Computed values

According to r2SCAN, Sr2MnFeO6 in #123 has a length of lattice vector a of 3.812 angstrom and a cell parameter along the c axis of 7.650 angstrom.
At the optB88-vdW level, a (100) slab of WPt3 in #59 (film thickness 4.5 Å) (remark: doubtful: it includes the strain energy of another functional's geometry) shows a surface energy of 2.0 J/m².
At the HSE06 level, a (100) slab of WTi3Mo2C6 in #12 (film thickness 13.7 Å) shows an electronic density of states near the Fermi level (within about 0.2 eV) of 0.296 states/eV per atom.
According to HSE06, ordered Cd0.75Zn0.25S0.75Se0.25 in #8 has a calculated Eg^dir of 1.951 eV.
According to r2SCAN+SOC, La3CBi in #221 has an electronic density of states near the Fermi level (within about 0.4 eV) of 0.703 states/eV per atom.
At the HSE12s level, BaAgHgGa3 in #194 (remark: doubtful) shows a ΔE_mix vs. P6/mmm BaAg2Ga3 and P6/mmm BaHg2Ga3 of -5.876 meV/atom.
According to HSE06, the (10-10) surface of TiRhP in P-62m (16.2 Å film) has a work function of 3.7 eV.
According to HSE06, GeCu2O4 in C2/c has a calculated widest gap in the density of states around EF of 3.208 eV, a calculated gap between the highest occupied and lowest unoccupied levels of 3.208 eV and a max. atomic spin moment ms of 0.763 Bohr magnetons. In experiments on GeCu2O4 (I41/amd), the ordered moment is 0.89 μB (for Cu, roughly, at 2 K, by neutron diffraction, on a powder).
At the HSE06 level, a (010) slab of BaMgF4 in #63 (film thickness 14.4 Å) shows a surface energy of 0.3 J/m².
According to PBEsol, Ti2CoAl in #139 has an electronic density of states near the Fermi level (within about 0.4 eV) of 1.029 states/eV per atom, a spin polarisation near the Fermi level of 4.71 % and a max. atomic spin moment ms of 0.505 Bohr magnetons.
At the HSE06 level, a (110) slab of V4MnAl in #123 (film thickness 4.2 Å) shows a work function of 4.6 eV.
At the optB86b-vdW level, the neutral Zr vacancy (Vac_Zr) in ZrV4W in #216 (pure-element reservoirs, 24-atom supercell) (remark: doubtful: it includes the strain energy of another functional's geometry) shows a formation enthalpy of 5.4 eV.